{"formula": "CaIrO3", "sg": "Cmcm", "case": "+1% biaxial strain in the (001) plane", "xc": "RPBE", "net spin moment [μB/atom]": 0.1, "lab value": "unstrained CaIrO3 (Cmcm): saturation moment per atom = 0.008 μB (polycrystal, 5 K, SQUID magnetometry)"}
{"formula": "SnGe3SSe3", "sg": "Pm", "case": "at 4 GPa", "xc": "DFT-LDA", "remark": "doubtful: the gap is so narrow that the bands may be inverted", "me* [mₑ]": 0.16}
{"formula": "TiVMn2B2", "sg": "Fmm2", "case": "shear strain of +3% between the [010] and [100] directions", "xc": "GGA-PBEsol", "calculated VBM–CBM gap [eV]": 0.0}
{"formula": "SnSiO4", "sg": "Cmmm", "case": "shear strain of +1.8% between the [100] and [001] directions", "xc": "r2SCAN+D3(BJ)", "remark": "doubtful: it includes the strain energy of another functional's geometry", "E_strained − E_unstrained [meV atom⁻¹]": 2.010}
{"formula": "HfTi3O8", "sg": "C2/m", "case": "under biaxial strain of -1% in the (100) plane", "xc": "GGA-PBEsol", "maximum first-shell bond length around titanium [Å]": 2.016, "lattice strain perpendicular to the (100) planes [%]": 1.293}
{"formula": "WMoS4", "case": "sheet, +3% uniaxial strain in its plane, at right angles to a shortest lattice vector", "xc": "GFN1-xTB (tight binding)", "calculated VBM–CBM gap [eV]": 1.4}
{"formula": "GeSc2Se2Te2", "sg": "I-4m2", "case": "under biaxial strain of -0.8% in the (001) plane", "xc": "DFT-LDA", "average volume per atom [A^3/atom]": 25}
{"formula": "GaBi3Al4O12", "sg": "R3", "xc": "SevenNet-l3i5 (machine-learned potential)", "compression modulus [GPa]": 145}
{"formula": "orthorhombic Ag3Sn", "case": "under biaxial strain of +1.5% in the (001) plane", "xc": "PBE+D3", "calculated VBM–CBM gap [eV]": 0.0, "lab value": "unstrained Ag3Sn (Pmmn): band gap = 0 eV (a metal, no gap)"}
{"formula": "TaAlN2", "sg": "P-6", "xc": "PET-OMat-S (machine-learned potential)", "G_VRH [GPa]": 38.43, "E_Hill [GPa]": 109.3, "elastic constant C11 [GPa]": 370.0, "elastic constant C12 [GPa]": 205.4, "elastic constant C13 [GPa]": 100.9, "elastic constant C33 [GPa]": 547.2}
{"formula": "BaPbSn2O6", "sg": "P4/mmm", "xc": "r2SCAN meta-GGA", "enthalpy of formation [eV atom⁻¹]": -2.0}
{"formula": "tin monoxide", "sg": "Pmn2_1", "xc": "rev-vdW-DF2", "density [g cm⁻³]": 5.874, "average nearest-neighbor distance ⟨dNN⟩ [Å]": 2.149, "unit-cell edge length a [Å]": 3.365, "lattice constant b [Å]": 5.863, "unit-cell parameter c [Å]": 3.860, "minimum pair distance r_min around Sn sites [Å]": 2.149, "lab value": "SnO (black tetragonal, P4/nmm): density = 6.32 g/cm³"}
{"formula": "GeSi3", "sg": "R3m", "case": "under 0.5 GPa pressure", "xc": "GFN1-xTB (tight binding)", "lowest zone-center optical phonon frequency (negative if imaginary) [cm⁻¹]": 78.11}
{"formula": "AuSbV2O7", "sg": "C2", "xc": "PET-MAD-S 1.6+D3(BJ) (machine-learned potential)", "average volume per atom [A^3/atom]": 14}
{"formula": "2H-tungsten diselenide", "case": "-2.25% biaxial strain parallel to (0001), zero out-of-plane strain", "xc": "GFN1-xTB (tight binding)", "calculated VBM–CBM gap [eV]": 1.3, "lab value": "unstrained WSe2 (2H, P63/mmc): band gap = 1.2 eV"}
{"formula": "Ti2NF2Cl", "sg": "Pmmm", "case": "ε_[010] = -1%, uniaxial", "xc": "GGA-PBE", "calculated VBM–CBM gap [eV]": 0.0}
{"formula": "TiMoRu2", "sg": "P4/mmm", "xc": "GGA-PBE", "density of electronic states g(E) within roughly 0.2 eV on either side of the Fermi level [states/eV per atom]": 0.781, "average vF [10⁵ m/s]": 4.235}
{"formula": "Ca2Au2Pb", "sg": "P4/mbm", "case": "ε_[110] = +1%, uniaxial", "xc": "r2SCAN meta-GGA", "unit-cell edge length a [Å]": 8.049, "unit-cell parameter c [Å]": 3.880, "density [g cm⁻³]": 9.002, "average nearest-neighbor distance ⟨dNN⟩ [Å]": 2.965, "shortest Au nearest-neighbour distance [Å]": 2.794, "maximum first-shell bond length around gold [Å]": 3.201, "lab value": "unstrained Ca2Au2Pb (P4/mbm): a = 8.038, c = 3.825 Å (293 K, diffraction)"}
{"formula": "HfNb3Si4", "sg": "Pmmn", "xc": "MACE-MPA-0 (machine-learned potential)", "enthalpy of formation [eV atom⁻¹]": -0.4}
{"formula": "Ge3Si", "sg": "P-3m1", "case": "+1.6% [0001] uniaxial strain, lateral dimensions fixed", "xc": "GGA-PBE", "E_strained − E_unstrained [meV atom⁻¹]": 2.749, "σ (uniaxial, tension positive) [GPa]": 2.405}
{"formula": "Sn2PbSi", "sg": "P3m1", "case": "under 4.5 GPa pressure", "xc": "MACE-MPA-0 (machine-learned potential)", "average volume per atom [A^3/atom]": 30}
{"formula": "TaNbCN", "sg": "Pm", "xc": "GGA-PBEsol", "density of electronic states g(E) within roughly 0.2 eV on either side of the Fermi level [states/eV per atom]": 0.532}
{"formula": "SnGeO2", "sg": "Cmc2_1", "xc": "HSE06 hybrid DFT", "calculated direct band gap [eV]": 2.980}
{"formula": "Pt2SSe3", "sg": "P2/m", "xc": "GFN1-xTB (tight binding)", "remark": "doubtful: this method may have relaxed the cell to another structure than the given one", "density of electronic states g(E) within roughly 0.4 eV on either side of the Fermi level [states/eV per atom]": 0.237, "energy per atom referenced to the P21/m atomic arrangement [meV atom⁻¹]": 64.59}
{"formula": "W6CoPt", "sg": "P4/mmm", "xc": "GGA-PBE", "remark": "doubtful: it includes the strain energy of another functional's geometry", "enthalpy of formation [eV atom⁻¹]": 0.1}
{"formula": "K4CdP2", "sg": "R-3m", "case": "ε_[11-20] = -0.8%, uniaxial", "xc": "MS2", "remark": "doubtful", "mh* (harmonic average over directions) [mₑ]": 2.429}
{"formula": "MoReS4", "case": "sheet, +3% biaxial strain in its plane", "xc": "GGA-PBEsol", "average nearest-neighbor distance ⟨dNN⟩ [Å]": 2.379, "height difference Δz between the highest and lowest atoms [Å]": 3.150, "shortest S nearest-neighbour distance [Å]": 2.364, "maximum first-shell bond length around sulfur [Å]": 2.455}
{"formula": "HfV3O8", "sg": "Pm", "xc": "PW91", "net spin moment [μB/atom]": 0.2}
{"formula": "Ge2SiN4", "sg": "Pm", "xc": "GGA-PBE", "remark": "doubtful: it includes the strain energy of another functional's geometry", "enthalpy of formation [eV atom⁻¹]": -0.4}
{"formula": "RbNiCrF6", "sg": "Imma", "xc": "PBE+U", "largest on-site spin moment [Bohr magnetons]": 2.900}
{"formula": "InAlP2", "sg": "P-4m2", "case": "ε_[001] = -2%, uniaxial", "xc": "GGA-PBE", "me* [mₑ]": 0.18}
{"formula": "Ta2NbMoC4", "sg": "Cm", "case": "under biaxial strain of +0.8% in the (001) plane", "xc": "GGA-PBE", "maximum first-shell bond length around carbon [Å]": 2.306, "lattice strain perpendicular to the (001) planes [%]": -0.443}